Computed values

| Formula | Space group | Case | Method | Remark | Result | measured |
|---|---|---|---|---|---|---|
| Hg₂La | P6/mmm | (112̄0) face, 5.0 Å thick film | DFT (PBEsol) | - | film thickness t from the outermost nuclear positions 2.927 Å | - |
| GeSiCSn | P3m1 | - | DFT-LDA | - | calculated energy gap between occupied and unoccupied states 0.000 eV | - |
| Ga4Al2N4SbP | Cm | - | MACE-MPA-0 (machine-learned potential) | doubtful: the cell and its end members may not have kept one structure | mixing energy relative to Ga₂AlN₂P and Ga₂AlN₂Sb in the Cm structure 23.95 meV per atom | - |
| CaBeZnGe2 | P4/nmm | (100) surface, 6.1 Å film | DFT-LDA | - | specific surface energy 1.11 J/m² | - |
| ordered AlP₀.₄As₀.₆ | I4̄m2 | (100) face, 5.9 Å thick film | DFT-LDA | - | E_vac − E_VBM 5.60 eV | - |
| epsilon-FeSi-type nickel monosilicide | - | (001) face, 11.3 Å thick film | PW91 | doubtful: it includes the strain energy of another functional's geometry | specific surface energy 0.91 J/m² | - |
| ordered PbTe₀.₇₅Se₀.₂₅ | Pm3̄m | - | GFN1-xTB (tight binding) | - | elastic Debye temperature θD 246.6 K | - |
| Al₅InN₆ | Cm | - | PET-MAD-S 1.6 (machine-learned potential) | - | bulk modulus B0 187 GPa | - |
| chalcopyrite cadmium tin arsenide | - | V_Cd⁰, 32-atom simulation cell, with respect to the elemental phases | MACE-MPA-0+D3(BJ) (machine-learned potential) | - | energy of formation 0.98 eV | - |
| ordered GeS₀.₅Se₀.₅ | Pmc2₁ | atomically thin sheet, 2-layer stack | PBE0@PBE | doubtful | electron affinity (EA) 3.10 eV | - |
| ordered In₀.₆Ga₀.₄As | Imm2 | (100) face, 6.3 Å thick film | PBE0 | - | calculated E_gap 1.62 eV | - |
| ordered Sn₀.₅Ge₀.₅ | Pmma | - | r2SCAN+SOC | - | calculated E_gap 0.00 eV | - |
| InAlPAs | P3m1 | - | r2SCAN+D3(BJ) | - | cell volume per atom 23.9 Å³ per atom | - |
| SnSi2C3 | Imm2 | - | PET-MAD-S 1.6 (machine-learned potential) | without LO-TO splitting | maximum zone-center phonon frequency (no LO-TO splitting) 809 1/cm | - |
| ZnK₄CSe | R3m | (112̄0) face, 11.1 Å thick film | DFT (PBEsol) | doubtful: it includes the strain energy of another functional's geometry | specific surface energy 0.35 J/m² | - |
| ordered Ge₁.₅Si₁.₅N₄ | R3̄m | V_Si⁰ (4-fold site), 28-atom simulation cell, with respect to the elemental phases | DFT-LDA | doubtful: it includes the strain energy of another functional's geometry | energy of formation 10.49 eV | - |
| ordered PbS₀.₅Se₀.₅ | P2/m | (110) face, 3.7 Å thick film | DFT (PBEsol) | - | specific surface energy 0.53 J/m² | - |
| Nb5Te4 | I4/m | - | DFT (PBEsol) | - | density of states N(E) averaged over approximately EF ± 0.4 eV 0.606 states/eV per atom | - |
| ordered In₀.₅Ga₀.₅Sb₀.₅As₀.₅ | P3m1 | (112̄0) face, 8.7 Å thick film | DFT (PBE) | - | E_vac − E_VBM 4.91 eV | - |
| ordered Hf₀.₅Zr₀.₅Si₀.₅Ge₀.₅O₄ | I4̄m2 | - | revPBE | doubtful: it includes the strain energy of another functional's geometry | ΔHf -2.61 eV atom⁻¹ | - |
| HfS2 | - | neutral S-on-Hf antisite in a sheet, 36-atom cell, Hf-rich | DFT (PBE) | doubtful: it includes the strain energy of another functional's geometry | energy of formation 6.88 eV | - |
| InGaSe2 | P-3m1 | - | r2SCAN+D3(BJ) | - | calculated minimum direct band gap 0.800 eV | - |
| SrMg2Sb2 | P-3m1 | Cd substituting for Mg, 1 in 12 | DFT (r2SCAN) | - | a 4.725 Å; unit cell dimension c 7.870 Å; average distance from the dopant site to its 4 nearest neighbors 2.914 Å; change in cell volume per atom 0.053 % | - |
| GaIn3As4 | R3m | (11-20) surface, 10.8 Å film | HSE06+D3(BJ)-ATM | - | calculated E_gap 1.22 eV | bulk In0.75Ga0.25As (alloy, F-43m): band gap 0.57 eV (12 K, band-to-band photoluminescence peak) |